Relaxed structures from a DFT study of Ag on Hf's site in HfS2 (P-3m1)

They can include metastable forms and reference structures, such as a clean host or a free molecule. Learned potentials proposed many of the starting structures, and made any amorphous part.

A periodic cell (AgHf17S36, charge -2, net moment 1 μB), relaxed in DD-RSH-CAM:
54
Lattice="10.8913 0 0 5.4457 9.4321 0 0 0 11.7602" pbc="T T T"
Ag 0.003 0.001 0.001
Hf 10.909 6.302 0.045
Hf 8.996 9.422 0.015
Hf 9.126 3.118 0.098
Hf 12.647 3.106 0.105
S 5.448 5.244 1.396
S 9.05 5.294 1.42
S 12.756 5.294 1.418
S 7.309 8.315 1.442
S 14.502 8.341 1.424
S 10.903 8.401 1.421
S 3.653 2.088 1.465
S 7.239 2.087 1.458
S 10.888 2.324 1.61
S 5.449 1.046 4.443
S 9.077 1.048 4.449
S 3.63 4.19 4.446
S 7.266 4.19 4.446
S 5.448 7.339 4.441
S 9.081 7.339 4.445
S 12.708 7.34 4.443
S 1.819 1.048 4.45
S 10.894 4.195 4.461
Hf 0.002 0 5.879
Hf 3.635 0.001 5.879
Hf 7.263 0 5.88
Hf 1.818 3.143 5.888
Hf 5.448 3.139 5.879
Hf 9.078 3.141 5.887
Hf 3.634 6.29 5.872
Hf 7.262 6.29 5.872
Hf 10.895 6.295 5.881
S 3.636 2.093 7.316
S 7.26 2.093 7.315
S 10.894 2.094 7.316
S 5.447 5.237 7.3
S 9.076 5.243 7.312
S 12.713 5.243 7.313
S 7.265 8.384 7.309
S 10.894 8.388 7.317
S 14.523 8.383 7.309
S 5.455 7.109 10.151
S 5.441 1.031 10.339
S 1.842 1.092 10.337
S 9.035 1.117 10.319
S 3.588 4.139 10.343
S 7.295 4.138 10.34
S 9.104 7.345 10.303
S 12.691 7.346 10.295
S 10.895 4.189 10.364
Hf 7.348 0.011 11.746
Hf 5.435 3.131 11.716
Hf 3.696 6.327 11.656
Hf 7.218 6.314 11.663

A periodic cell (AgHf17S36, charge -3), relaxed in DD-RSH-CAM:
54
Lattice="10.8913 0 0 5.4457 9.4321 0 0 0 11.7602" pbc="T T T"
Hf 7.361 -0.001 0.001
Ag 10.893 0.021 0.014
Hf 9.129 3.06 0.001
Hf 3.686 6.369 0.001
Hf 10.899 6.289 0.06
S 3.639 2.098 1.445
S 9.069 5.237 1.404
S 12.726 5.233 1.407
S 10.896 8.4 1.409
S 7.259 2.098 1.451
S 10.894 2.292 1.537
S 5.45 5.229 1.451
S 7.418 8.294 1.526
S 14.387 8.303 1.526
S 1.815 1.05 4.445
S 5.448 1.047 4.447
S 9.078 1.048 4.445
S 3.628 4.193 4.445
S 7.265 4.194 4.444
S 10.894 4.191 4.448
S 5.448 7.338 4.442
S 9.079 7.335 4.446
S 12.707 7.338 4.446
Hf 0.002 -0.001 5.88
Hf 3.628 0 5.877
Hf 5.447 3.145 5.885
Hf 9.078 3.143 5.881
Hf 12.705 3.144 5.885
Hf 3.634 6.289 5.874
Hf 7.263 6.291 5.879
Hf 10.893 6.288 5.875
Hf 12.711 9.431 5.883
S 3.632 2.093 7.313
S 7.261 2.097 7.313
S 10.892 2.093 7.318
S 5.446 5.243 7.311
S 9.075 5.24 7.316
S 12.712 5.239 7.315
S 7.262 8.384 7.316
S 10.892 8.385 7.314
S 14.525 8.383 7.315
S 1.958 1.128 10.233
S 8.928 1.137 10.231
S 5.45 7.152 10.228
S 10.894 4.199 10.308
S 9.087 7.332 10.309
S 12.707 7.333 10.313
S 5.451 1.031 10.35
S 3.622 4.198 10.353
S 7.275 4.195 10.353
Hf 5.45 3.14 11.7
Hf 1.77 3.061 11.757
Hf 7.215 6.37 11.757
Hf 8.987 9.43 11.757

A periodic cell (AgHf17S36, charge -1, net moment 2 μB), relaxed in DD-RSH-CAM:
54
Lattice="10.8913 0 0 5.4457 9.4321 0 0 0 11.7602" pbc="T T T"
Ag 0.003 0.001 0
Hf 7.314 0.004 0.002
Hf 3.66 6.322 0.006
Hf 7.25 6.309 0.002
Hf 10.904 6.29 0.017
S 3.629 2.098 1.435
S 7.262 2.103 1.438
S 5.451 5.234 1.445
S 9.085 5.242 1.431
S 12.713 5.233 1.427
S 10.892 8.39 1.42
S 10.891 2.155 1.462
S 7.308 8.351 1.466
S 14.48 8.355 1.476
S 1.819 1.049 4.449
S 5.449 1.052 4.448
S 9.076 1.051 4.449
S 3.635 4.191 4.448
S 7.262 4.191 4.444
S 10.893 4.191 4.442
S 5.45 7.334 4.449
S 9.077 7.336 4.443
S 12.709 7.336 4.444
Hf 0.001 0 5.88
Hf 7.263 -0.001 5.88
Hf 1.816 3.145 5.88
Hf 5.45 3.146 5.884
Hf 9.077 3.147 5.88
Hf 3.633 6.289 5.88
Hf 7.265 6.285 5.88
Hf 10.893 6.287 5.875
Hf 9.08 9.43 5.88
S 3.632 2.096 7.314
S 7.265 2.095 7.316
S 10.892 2.098 7.311
S 5.448 5.242 7.317
S 9.081 5.241 7.315
S 12.706 5.242 7.313
S 7.264 8.382 7.31
S 10.894 8.38 7.313
S 14.522 8.383 7.312
S 5.452 1.042 10.34
S 1.863 1.078 10.284
S 9.036 1.082 10.295
S 3.631 4.2 10.334
S 7.259 4.191 10.329
S 10.893 4.199 10.315
S 5.452 7.278 10.299
S 9.083 7.33 10.323
S 12.715 7.336 10.325
Hf 5.44 3.142 11.743
Hf 9.095 3.124 11.758
Hf 12.684 3.111 11.754
Hf 9.03 9.429 11.759
